HSE06 gives monoclinic ZrO2 (P21/c) a unit-cell parameter a of 5.152 Å, a unit-cell edge length b of 5.202 Å and a c of 5.323 Å. When ZrO2 (P21/c) is measured, a = 5.151, b = 5.212, c = 5.317 Å (high-resolution neutron powder diffraction, on the paper's own axes). PBEsol gives the (100) surface of Nb6WPt (I4/mmm) (9.2 Å film) a γ_surf of 2.5 J/m^2. HSE03 gives a (100)-oriented VRb2F2Br4 surface (I4/mmm) (11.2 Å thick film) a net magnetization of 0.1 Bohr magnetons per atom. r2SCAN gives a (10-10)-oriented Al3Co surface (P-3m1) (14.6 Å thick film) a γ_surf of 0.9 J/m^2. HSE06 gives a (110)-oriented Pd2ZrSr surface (P4/mmm) (4.8 Å thick film) a calculated band gap of 0.0 eV. HSE06+D3(BJ) predicts that a two-dimensional (2D) nanosheet of orthorhombic copper germanate (1L) (remark: not the ground state) has an ionization energy of 8.0 eV. LDA predicts that Zn on the Ga site (site 3 of 7) in Ga7P5Sb2 (Cm) (1-in-21 replacement) (remark: doubtful: it includes the strain energy of another functional's geometry) has a substitution energy E_sub of 0.0 eV. PBEsol+DMFT gives a neutral V vacancy in V3FeGaSe8 (R3m) (26-atom cell) (remark: doubtful: the cells may differ in a second way, such as a distortion that only some of them made, so their differences needn't come from the stated change) a largest persistent d-electron local moment in the paramagnet of 1.865 μB and a largest instantaneous d-shell moment m_inst of 2.338 μB. HSEsol predicts that CuTa2O6 (copper(II) tantalate) (P-1) (remark: not the ground state) has a highest spin magnetic moment among all atomic sites of 0.771 μB. SCAN+rVV10 predicts that YSc2Ag3S6 (P31m) has an atomic volume of 21 Å^3/atom. PBEsol gives FeW7B4 (Imma) (middle pair) (remark: doubtful: the cell, or its vacuum, may be too small for this result) a binding energy E_b of the defect pair (negative for attraction) of 0.123 eV. LDA predicts that a (010)-oriented Co2NbTa surface (P21/m) (5.9 Å thick film) has a work function φ of 4.7 eV.